Simulation summary

Calculations on Ag2SiSe3 (Imm2) with r2SCAN yield an E_f of -0.3 eV atom⁻¹.

Calculations on SrTi2Ir3 (P4/mmm) with LAK (remark: doubtful: it includes the strain energy of another functional's geometry) yield an E_f of -0.8 eV atom⁻¹.

Calculations on Ni2TaAl3 (Cmmm) with r2SCAN yield an E_f of -0.4 eV atom⁻¹.

Calculations on Ba2IBr3 (P-4m2) with PBEsol yield an E_f of -2.3 eV atom⁻¹.

With r2SCAN, we obtain for Hf3Au (Pm-3n) an E_f of -0.3 eV atom⁻¹.

With PET-OMAD-S (machine-learned potential), we obtain for ScIr2In (Fm-3m) an E_f of -0.6 eV atom⁻¹.

With PBEsol, we obtain for MoRhP (P-62m) an E_f of -0.7 eV atom⁻¹.

Calculations on BaLaZn2Si2 (P-3m1) with AM05 yield an E_f of -0.5 eV atom⁻¹.

With MACE-MPA-0 (machine-learned potential), we obtain for Ir3Ga2Al (P4/mmm) an E_f of -0.6 eV atom⁻¹.

With MS-B86bl, we obtain for Bi3ScS3Te3 (Pm) (remark: doubtful: it includes the strain energy of another functional's geometry) an E_f of -0.6 eV atom⁻¹.

With HSE06, we obtain for InLiSn (F-43m) an E_f of -0.1 eV atom⁻¹.

With SCAN, we obtain for MgTiCu4 (F-43m) an E_f of -0.1 eV atom⁻¹.

Calculations on MoNiGa (Imma) with PET-OMat-S (machine-learned potential) yield an E_f of -0.2 eV atom⁻¹.

With PBEsol, we obtain for MgSc2O (R-3m) an E_f of -1.6 eV atom⁻¹.

With PET-OMat-S (machine-learned potential), we obtain for TaV2Mo5 (I4/mmm) an E_f of -0.1 eV atom⁻¹.

Calculations on Ba3PCl3 (Pm-3m) with PET-OMAD-S (machine-learned potential) yield an E_f of -2.0 eV atom⁻¹.

With MACE-MPA-0 (machine-learned potential), we obtain for NbCoSi (P4/nmm) an E_f of -0.7 eV atom⁻¹.

With AM05, we obtain for ZrCoAl5 (P4/mmm) an E_f of -0.5 eV atom⁻¹.

With RPA@r2SCAN, we obtain for KGaH4 (F-43m) an E_f of -0.2 eV atom⁻¹.

Calculations on Mo3RuCN3 (Pm) with PBEsol yield an E_f of -0.3 eV atom⁻¹.

Calculations on MgCd3SeTe3 (R3m) with HSE06 yield an E_f of -0.8 eV atom⁻¹.

Calculations on Cs4H4Se3S (Cm) with r2SCAN yield an E_f of -0.9 eV atom⁻¹.

Calculations on Pt3Mg (Pm-3m) with HSE06 yield an E_f of -0.7 eV atom⁻¹. As measured, Pt3Mg (Pm-3m) has a formation enthalpy of -178 kJ/mol (powder, 298 K, solution calorimetry in tin).

Calculations on Sr6Te4SSe (C2/m) with PET-OMAD-S (machine-learned potential) yield an E_f of -1.8 eV atom⁻¹.